Calculated properties

| Compound | Space group | System | Theory | Remark | E_form [eV/atom] | experiment |
|---|---|---|---|---|---|---|
| ordered Cd0.2Zn0.8Se0.2Te0.8 | No. 44 | - | PET-OMat-S (machine-learned potential) | - | -0.5 | - |
| ordered Sn0.5Ge0.5Se | No. 14 | - | r2SCAN+rVV10 | - | -0.3 | - |
| α-HGaO2 | - | - | SevenNet-0 (machine-learned potential) | - | -1.6 | formation enthalpy -705.1 kJ/mol (powder, from solubility measurements and heat-capacity entropy) |
| SnFe3 | No. 194 | - | DFT (r2SCAN) | doubtful: it includes the strain energy of another functional's geometry | 0.1 | - |
| Pt2HfS6 | No. 148 | two-dimensional (2D) nanosheet, 1 ML | vdW-DF3-opt1 | - | -0.8 | - |
| HfCo2B2 | I4/mmm | - | SevenNet-0 (machine-learned potential) | - | -0.7 | - |
| Ge2Bi3SbSe8 | Pm | - | r2SCAN+rVV10 | - | -0.3 | - |
| PdIrGe | No. 129 | - | DFT (r2SCAN) | - | -0.3 | - |
| Cu2InSn | Pmmn | - | DFT (LDA) | doubtful: it includes the strain energy of another functional's geometry | 0.1 | - |
| Pd6Ag5Bi | Cmmm | - | DFT (r2SCAN) | - | -0.1 | - |
| Os3O6BrCl5 | No. 42 | - | r2SCAN+D3(BJ) | - | -0.8 | - |
| ordered GeMgSe1.5Te0.5 | No. 8 | - | PET-MAD-S 1.6 (machine-learned potential) | - | -0.7 | - |